{"formula": "bismuthinite (Bi2S3)", "case": "uniaxial [001] strain of -0.8%", "xc": "rVV10", "lowest optical phonon at the zone centre (negative if imaginary) [cm⁻¹]": 16.24}
{"formula": "ZrPtSe2Te2", "sg": "P3m1, no. 156", "case": "uniaxial [11-20] strain of -0.75%", "xc": "r²SCAN+D3(BJ)", "lowest optical phonon at the zone centre (negative if imaginary) [cm⁻¹]": 26.95}
{"formula": "AgIn3As2S2", "sg": "P-4m2, no. 115", "case": "at 3 GPa", "xc": "DFT-r2SCAN", "lowest optical phonon at the zone centre (negative if imaginary) [cm⁻¹]": 25.57}
{"formula": "YZrTaO6", "sg": "P4_2nm, no. 102", "xc": "DFT-r2SCAN", "lowest optical phonon at the zone centre (negative if imaginary) [cm⁻¹]": 70.43, "mean electronic relative permittivity": 4.530, "long-wavelength refractive index (mean over directions)": 2.128, "birefringence (extraordinary less ordinary index)": 0.093}
{"formula": "Na3TeF", "sg": "Pm-3m", "case": "+3.6% uniaxial strain along [111], other dimensions held", "xc": "DFT-r2SCAN", "lowest optical phonon at the zone centre (negative if imaginary) [cm⁻¹]": 92.74, "mean electronic relative permittivity": 3.699, "long-wavelength refractive index (mean over directions)": 1.923, "birefringence (extraordinary less ordinary index)": 0.023}
{"formula": "Hf3Si2", "sg": "P4/mbm, no. 127", "xc": "MACE-MPA-0 (machine-learned potential)", "lowest optical phonon at the zone centre (negative if imaginary) [cm⁻¹]": 79.25}
{"formula": "Rh2CuV", "sg": "Fm-3m, no. 225", "xc": "DFT-r2SCAN", "lowest optical phonon at the zone centre (negative if imaginary) [cm⁻¹]": 182.3}
{"formula": "MnPtNi4", "sg": "Cmmm, no. 65", "case": "uniaxial [100] strain of +0.75%", "xc": "SevenNet-l3i5 (machine-learned potential)", "lowest optical phonon at the zone centre (negative if imaginary) [cm⁻¹]": 116.6}
{"formula": "LuLiSSe", "sg": "R-3m, no. 166", "xc": "DFT-r2SCAN", "lowest optical phonon at the zone centre (negative if imaginary) [cm⁻¹]": 62.53, "mean electronic relative permittivity": 5.728, "long-wavelength refractive index (mean over directions)": 2.393, "birefringence (extraordinary less ordinary index)": -0.076}
{"formula": "MoP", "sg": "P-6m2, no. 187", "case": "(11-20)-plane biaxial strain: -3%", "xc": "PET-OMat-S (machine-learned potential)", "lowest optical phonon at the zone centre (negative if imaginary) [cm⁻¹]": 400.8}
{"formula": "antifluorite Mg2Si", "case": "ε = +2.4% along [001], all other strain components zero", "xc": "DFT-HSE06", "lowest optical phonon at the zone centre (negative if imaginary) [cm⁻¹]": 241.7}
{"formula": "Y3InN", "sg": "Pm-3m, no. 221", "xc": "BEEF-vdW", "lowest optical phonon at the zone centre (negative if imaginary) [cm⁻¹]": 112.5}
{"formula": "PtPbSbO6", "sg": "P312", "xc": "DFT-HSE06", "lowest optical phonon at the zone centre (negative if imaginary) [cm⁻¹]": 98.38}
{"formula": "AlNbO4", "sg": "I-4m2, no. 119", "case": "(001)-plane biaxial strain: +2%", "xc": "DFT-PBEsol", "lowest optical phonon at the zone centre (negative if imaginary) [cm⁻¹]": 136.0, "mean lattice thermal conductivity at 300 K [W/(m K)]": 11.54, "lattice thermal conductivity across the c axis at 300 K [W/(m K)]": 13.88, "lattice thermal conductivity along the c axis at 300 K [W/(m K)]": 6.850, "mean lattice thermal conductivity at 300 K with a single isotope of each element [W/(m K)]": 11.54, "measured": "unstrained AlNbO4 (C2/m): thermal conductivity = 2 W/(m K) (polycrystal, 90.6% dense, 298 K, laser flash with DSC heat capacity)"}
{"formula": "Sc5Ga3N8", "sg": "P4mm, no. 99", "xc": "PET-MAD-S 1.6 (machine-learned potential)", "lowest optical phonon at the zone centre (negative if imaginary) [cm⁻¹]": -44.28}
{"formula": "Fe6Co4MnNi", "sg": "C2/m, no. 12", "xc": "DFT-PBEsol", "lowest optical phonon at the zone centre (negative if imaginary) [cm⁻¹]": 76.50}